{"formula": "tetragonal ZrV2H4", "sg": "I41/a, No. 88", "case": "+2.4% biaxial strain in the (110) plane", "xc": "DFT (PBE)", "c-axis length [Å]": 8.078, "density [g/cm3]": 5.438, "mean nearest-neighbour (NN) spacing [Å]": 1.852, "smallest first-neighbour distance of hydrogen [Å]": 1.810, "longest H–neighbour distance in the first coordination sphere [Å]": 2.188, "relative change in the (110) interplanar spacing [%]": -2.133}
{"formula": "trigonal CrMnPGe", "sg": "P3m1, No. 156", "xc": "PET-OMat-S (machine-learned potential)", "remark": "not the ground state; without LO-TO splitting", "highest optical phonon frequency at Γ [cm-1]": 411}
{"formula": "trigonal Ti3Ir3Ge2Si", "sg": "P3, No. 143", "xc": "MACE-MPA-0 (machine-learned potential)", "remark": "doubtful", "modulus of rigidity (Hill average) [GPa]": 69.41, "polycrystalline Young's modulus (Hill) [GPa]": 186.1, "Poisson's ratio (Voigt–Reuss–Hill average)": 0.341, "polycrystalline P-wave velocity [km/s]": 5.139, "transverse wave speed c_T in a polycrystalline solid [km/s]": 2.527, "Θ_D (elastic) [K]": 341.3}
{"formula": "anatase (titania)", "case": "+1.5% biaxial strain in the (001) plane", "xc": "rigid-ion Morse (force field)", "mean atomic volume [Å3/atom]": 11.5, "observed": "unstrained TiO2 (I41/amd): volume 11.36 Å³/atom (diffraction)"}
{"formula": "MgPb2S2Se", "sg": "Immm", "xc": "DFT (PBE)", "longest Mg–neighbour distance in the first coordination sphere [Å]": 2.944}
{"formula": "MnCo3Ni", "sg": "R3m", "xc": "MEAM (force field)", "modulus of rigidity (Hill average) [GPa]": 75.87, "polycrystalline Young's modulus (Hill) [GPa]": 200.5, "elastic stiffness constant C11 [GPa]": 305.0, "elastic stiffness constant C12 [GPa]": 135.9, "elastic stiffness constant C13 [GPa]": 123.2, "elastic stiffness constant C33 [GPa]": 308.1}
{"formula": "monoclinic Ga3AlN4", "sg": "Cm, No. 8", "case": "-1.2% uniaxial strain along [001]", "xc": "PET-OMAD-S (machine-learned potential)", "mean atomic volume [Å3/atom]": 11.1}
{"formula": "tetragonal Sr2ZrRuO6", "sg": "I4/m, No. 87", "xc": "LAK", "electronic DOS in a window of about ±0.2 eV centered on the Fermi energy [states/eV per atom]": 0.286, "spin polarization near the Fermi level [%]": -100, "largest single-site spin moment (m_max) [μB]": 1.445}
{"formula": "orthorhombic HfSnO4", "sg": "Cmmm, No. 65", "case": "+2% uniaxial strain along [010], other dimensions held", "xc": "rSCAN", "effective mass of electrons [m₀]": 0.35}
{"formula": "trigonal Zn2SSe", "sg": "P3m1, No. 156", "case": "-1.2% biaxial strain in the (0001) plane", "xc": "DFT (PBEsol)", "effective mass of electrons [m₀]": 0.14}
{"formula": "AlN", "sg": "F-43m", "case": "+0.8% biaxial strain in the (001) plane", "xc": "DFT (PBEsol)", "mean atomic volume [Å3/atom]": 10.6, "observed": "unstrained AlN (P63mc): volume 10.43 Å³/atom (diffraction)"}
{"formula": "Ba2BiTaO6", "sg": "C2/m", "case": "-1% biaxial strain in the (100) plane", "xc": "PET-OMAD-S (machine-learned potential)", "mean atomic volume [Å3/atom]": 15.4}